{"formula": "Ag2Ir5", "sg": "I4/mmm", "case": "on the lattice of Ag2Cu5", "xc": "r2SCAN meta-GGA", "density of states within about 0.2 eV of the Fermi level [states/eV per atom]": 0.720}
{"formula": "RuRhNi₂Cu₈", "sg": "I4/mmm, no. 139", "xc": "optB88-vdW", "remark": "doubtful", "spin polarisation near the Fermi level [%]": -1.08}
{"formula": "IrRhIn₄", "sg": "P4/mmm, no. 123", "xc": "DFT (PBEsol)", "energy of formation [eV/atom]": -0.22}
{"formula": "Pb₂FeNbO₆", "sg": "Fm3̄m, no. 225", "case": "[110] axis strained uniaxially by +2.4%", "xc": "PET-OMat-S (machine-learned potential)", "remark": "not the ground state", "energy relative to the unstrained cell [meV/atom]": 4.379, "uniaxial stress, positive in tension [GPa]": 3.052}
{"formula": "Co₈Cu", "sg": "I4/mmm, no. 139", "xc": "DFT (PBEsol)", "transverse speed of sound in a polycrystal [km/s]": 3.365, "elastic Debye temperature [K]": 511.2}
{"formula": "LuCoGa5", "sg": "P4/mmm", "case": "+0.8% uniaxial strain along [110]", "xc": "r2SCAN meta-GGA", "mean transverse strain [%]": -0.209}
{"formula": "AuCu4In3", "sg": "P3m1", "xc": "PET-OMat-S (machine-learned potential)", "bulk modulus [GPa]": 77}
{"formula": "HfZrV₂N₄", "sg": "R3m, no. 160", "xc": "DFT (PBEsol)", "volume [Å³/atom]": 10.0}
{"formula": "USi₃ (uranium trisilicide)", "sg": "Pm3̄m, no. 221", "case": "biaxially strained by +1% in the (001) plane", "xc": "HSE06 hybrid DFT", "volume [Å³/atom]": 16.0, "experiment": "unstrained USi3 (Pm-3m): volume 16.36 Å³/atom (diffraction)"}
{"formula": "TaW₈", "sg": "I4/mmm, no. 139", "xc": "r2SCAN meta-GGA", "density [g/cm³]": 18.85, "mean distance to the nearest neighbour [Å]": 2.740, "lattice constant a [Å]": 9.559, "lattice constant c [Å]": 3.185, "mean distance from the Ta site to its 8 nearest neighbours [Å]": 2.780}
{"formula": "CaO6Br2", "sg": "C2/c", "xc": "MACE-MPA-0 (machine-learned potential)", "volume [Å³/atom]": 16.2}
{"formula": "Ag₅GaAs", "sg": "P4/mmm, no. 123", "xc": "TPSS", "volume [Å³/atom]": 18.4}
{"formula": "In₄NP₂Sb", "sg": "P3m1, no. 156", "case": "P3m1-type order, 20% pairs of dissimilar atoms", "xc": "DFT-LDA", "density of states within about 0.4 eV of the Fermi level [states/eV per atom]": 0.142}
{"formula": "Na₂Li₂MoO₄", "sg": "C2/m, no. 12", "xc": "HSE06 hybrid DFT", "remark": "doubtful: it includes the strain energy of another functional's geometry", "energy of formation [eV/atom]": -1.82}
{"formula": "Cd₄HgZnTe₆", "sg": "P3m1, no. 156", "xc": "DFT (PBEsol)", "theoretical smallest direct gap [eV]": 0.254}
{"formula": "RuCo₃", "sg": "P6̄m2, no. 187", "xc": "DFT (PBEsol)", "density of states within about 0.2 eV of the Fermi level [states/eV per atom]": 1.010, "mean Fermi velocity [10⁵ m/s]": 3.403, "spin polarisation near the Fermi level [%]": -20.88, "largest spin moment on one atom [μB]": 1.612, "magnetocrystalline anisotropy (positive for an easy axis) [meV/atom]": -0.063, "magnetocrystalline anisotropy per volume (positive for an easy axis) [MJ/m³]": -0.897}
{"formula": "VRuCo₂", "sg": "P4/mmm, no. 123", "xc": "r2SCAN meta-GGA", "elastic constant C13 [GPa]": 202.8, "elastic constant C33 [GPa]": 427.2, "elastic constant C44 [GPa]": 201.0, "Poisson's ratio (Hill average)": 0.276, "longitudinal speed of sound in a polycrystal [km/s]": 7.022, "transverse speed of sound in a polycrystal [km/s]": 3.908}
{"formula": "Cd₅ZnSSe₅", "sg": "P3m1, no. 156", "case": "biaxially strained by -3% in the (0001) plane", "xc": "r2SCAN meta-GGA", "volume [Å³/atom]": 26.3}
{"formula": "Pb₂CGe", "sg": "R3m, no. 160", "case": "[0001] axis strained uniaxially by -1.5%", "xc": "r2SCAN meta-GGA", "lattice constant a [Å]": 4.108, "lattice constant c [Å]": 20.54, "density [g/cm³]": 8.280, "mean distance to the nearest neighbour [Å]": 2.419, "shortest distance from Ge to its first shell of neighbours [Å]": 2.651, "longest distance from Ge to its first shell of neighbours [Å]": 2.741}
{"formula": "Ti₄CoCu₃", "sg": "I4mm, no. 107", "case": "biaxially strained by -0.8% in the (001) plane", "xc": "EAM (force field)", "volume [Å³/atom]": 14.6}
{"formula": "SnCd₄SSe₄", "sg": "R3m, no. 160", "xc": "rev-vdW-DF2", "volume [Å³/atom]": 23.4}
{"formula": "Hg₂InAlCl₄", "sg": "Cm, no. 8", "xc": "RPA@r2SCAN", "remark": "doubtful: it includes the strain energy of another functional's geometry", "energy of formation [eV/atom]": -1.13}
{"formula": "AuAgCu2In", "sg": "R3m", "xc": "MACE-MPA-0 (machine-learned potential)", "lowest optical phonon at the zone centre (negative if imaginary) [cm⁻¹]": 42.68}
{"formula": "EuAuTeF", "sg": "P4/nmm, no. 129", "xc": "HSE06 hybrid DFT", "energy of formation [eV/atom]": -1.94}
{"formula": "Mg2HgMnTe4", "sg": "P3m1", "xc": "SevenNet-0 (machine-learned potential)", "remark": "not the ground state", "volume [Å³/atom]": 34.5}
{"formula": "W₃MoGe₂Si₆", "sg": "Pm, no. 6", "case": "[010] axis strained uniaxially by +3%", "xc": "r2SCAN meta-GGA", "density of states within about 0.4 eV of the Fermi level [states/eV per atom]": 0.128, "energy relative to the unstrained cell [meV/atom]": 15.62, "uniaxial stress, positive in tension [GPa]": 11.94}
{"formula": "B2 RhTi", "xc": "HSE06 hybrid DFT", "theoretical band gap [eV]": 0.00, "experiment": "RhTi (phase not stated): band gap 0 eV (a metal, no gap)"}
{"formula": "Pt₂NiAgTi₈", "sg": "P2/m, no. 10", "xc": "DFT (PBEsol)", "density [g/cm³]": 8.475, "mean distance to the nearest neighbour [Å]": 2.697, "lattice constant a [Å]": 5.625, "lattice constant b [Å]": 3.866, "lattice constant c [Å]": 8.905, "β of the conventional cell [°]": 108.1}
{"formula": "Bi₂Ge₂O₇", "sg": "Fd3̄m, no. 227", "xc": "HSE06 hybrid DFT", "lattice constant a [Å]": 10.14, "density [g/cm³]": 8.609, "mean distance to the nearest neighbour [Å]": 2.003, "shortest distance from O to its first shell of neighbours [Å]": 1.932, "longest distance from O to its first shell of neighbours [Å]": 2.195}
{"formula": "InS", "sg": "Fm-3m", "case": "at 1.5 GPa", "xc": "r2SCAN meta-GGA", "density [g/cm³]": 5.565, "mean distance to the nearest neighbour [Å]": 2.798, "shortest distance from In to another atom [Å]": 2.798, "experiment": "InS (Pnnm) at ambient pressure: density 5.18 g/cm³"}
{"formula": "MnPt₇", "sg": "Cmmm, no. 65", "case": "biaxially strained by +0.75% in the (001) plane", "xc": "SevenNet-l3i5 (machine-learned potential)", "volume [Å³/atom]": 15.4}
{"formula": "Mn₂CoGe", "sg": "P4/mmm, no. 123", "xc": "DFT (PBEsol)", "lattice constant a [Å]": 3.576, "lattice constant c [Å]": 3.617, "density [g/cm³]": 8.670, "mean distance to the nearest neighbour [Å]": 2.528, "shortest distance from Co to its first shell of neighbours [Å]": 2.528, "longest distance from Co to its first shell of neighbours [Å]": 2.543}